Co3Cu3Sn2 (Pmm2)
functional: PBE
net magnetic moment μ: 0.37 μB/atom

AgCuAl (I4mm)
functional: MS2
N(E) within ~0.2 eV of E_F: 0.220 states/eV per atom
mean Fermi speed: 11.13 10⁵ m/s

YNbO4 (P-4m2), under 16 GPa
functional: MACE-MPA-0 (machine-learned potential)
V/N: 10.9 Å³ per atom
experimental value: YNbO4 (C2/c) at ambient pressure: volume = 12.22 Å³/atom (diffraction)

ferroelectric LiNbO3 (R3c), (10-10) biaxial strain, ε = -1.5%
functional: GW (G0W0 from PBE)
calculated minimum vertical band gap: 4.982 eV
experimental value: unstrained LiNbO3 (R3c): smallest direct gap = 3.9 eV (single crystal, 298 K, direct transition)

Pb2ZrHfO6 (P4/mmm)
functional: HSE06
calculated E_gap: 3.51 eV

WGeSi (I4mm)
functional: PET-OMat-S (machine-learned potential)
remark: without LO-TO splitting
highest-frequency Γ mode without LO–TO splitting: 350 cm^-1

GeSi11 (P3m1)
functional: PBEsol
remark: doubtful: the gap is so narrow that the bands may be inverted
electron effective mass m*: 0.28 m0

GaAlS3 (R32)
functional: PBE
remark: doubtful
electron effective mass m*: 0.45 m0